Compound  Space group  System  Functional  Remark  Ionization energy [eV]  observed
Ga₂SSeTe  Cc  (010)-oriented surface, film thickness 6.9 Å  DFT-r2SCAN  -  5.65  -
Zn₃SeTe₂  Cc  (010)-oriented surface, film thickness 18.8 Å  HISS+SOC  -  5.84  -
ordered BaSe₀.₅Te₀.₅  P4/mmm  (110)-oriented surface, film thickness 16.9 Å  optB86b-vdW  -  4.50  -
GeTe2  C2/c  (001) surface, 14.4 Å film  HSE12s  doubtful: this k-mesh is coarse for a metal  5.86  -
CaPS₃  -  neutral Ca vacancy in a sheet, simulation box of 40 atoms  PBEsol+D3  -  6.74  -
ordered Cd₀.₅Zn₀.₅S  Pmn2₁  (110)-oriented surface, film thickness 3.4 Å  DFT-PBEsol  -  5.89  -
VFr₂OF₅  I4mm  (100)-oriented surface, film thickness 9.5 Å  DFT-PBEsol  doubtful: the cell isn't fully relaxed  7.44  -
HgGeSe  P3m1  (11-20)-oriented surface, film thickness 9.8 Å  DFT-HSE06  doubtful: this k-mesh is coarse for a metal  4.83  -
beta-Be₃N₂  -  (10-10)-oriented surface, film thickness 9.8 Å  DFT-HSE06  -  5.73  -
SrO2  Immm  (001) surface, 9.7 Å film  DFT-r2SCAN  -  3.61  -
Rb₂PoBr₆  Fm-3m  (111)-oriented surface, film thickness 12.5 Å  DFT-HSE06  -  7.00  -
GeSiN₂O  Cc  (010)-oriented surface, film thickness 8.5 Å  DFT (LDA)  -  6.81  -
CaNaClBr₂  Cmcm  (100)-oriented surface, film thickness 6.2 Å  WC  -  5.59  -
inverse perovskite Ba₃SiO  -  (001)-oriented surface, film thickness 11.1 Å  DFT-r2SCAN  -  1.75  -
Ga₅In₃Se₄S₄  Pm  free-standing 2D crystal, layer count 2  r²SCAN+D3(BJ)  doubtful  5.83  -
BaTeI  Immm  (010)-oriented surface, film thickness 9.7 Å  DFT-PBEsol  -  4.66  -
MnNaCs₂H₆  P-3m1  (11-20)-oriented surface, film thickness 12.4 Å  DFT-r2SCAN  -  1.72  -
SnLa₂SrO₆  P2₁/c  (001)-oriented surface, film thickness 6.0 Å  DFT-HSE06  -  6.18  -
VOF₃  Cmc2₁  free-standing 2D crystal, 1-layer-thick film  rVV10  -  10.01  -
Al₂GaAsSb₂  I-4m2  (100)-oriented surface, film thickness 8.5 Å  DFT-PBEsol  -  4.78  -
CdHgSe2  Cm  (010) surface, 10.8 Å film  DFT-PBEsol  -  5.43  -
ordered In₀.₅Ga₀.₅Te  P3m1  free-standing 2D crystal, layer count 2  HSE06+D3  doubtful  5.36  -
Cs2CaF4  I4/mmm  (001) surface, 14.7 Å film  r²SCAN+SOC  -  6.30  -
GaRbPH  P3m1  (11-20)-oriented surface, film thickness 3.9 Å  HISS  -  4.03  -
V₃SrO₈  C2/m  (100)-oriented surface, film thickness 12.9 Å  r²SCAN+rVV10  -  5.27  -
TiSrO₃  P2₁/m  (100)-oriented surface, film thickness 10.8 Å  DFT-r2SCAN  -  5.70  TiSrO3 (cubic perovskite, Pm-3m): ionisation energy 7.5 eV ((001) face, photoelectron spectroscopy)
SnGeTe2  -  sheet  DFT-PBEsol  doubtful  3.99  -
Sn₃Zr₂Se₁₀  C2/m  free-standing 2D crystal, layer count 2  HSE12s  -  6.48  -
CdZn4Se2Te3  R3m  (11-20) surface, 8.4 Å film  HISS  -  6.20  -
In3Ga2P2Sb3  R3m  (11-20) surface, 6.5 Å film  r²SCAN+D4  -  5.05  -
BaPbCl4  P4/mmm  (101) surface, 4.1 Å film  optB88-vdW  -  6.85  -
OsTe2  Pnnm  (010) surface, 12.8 Å film  DFT (LDA)  -  4.82  -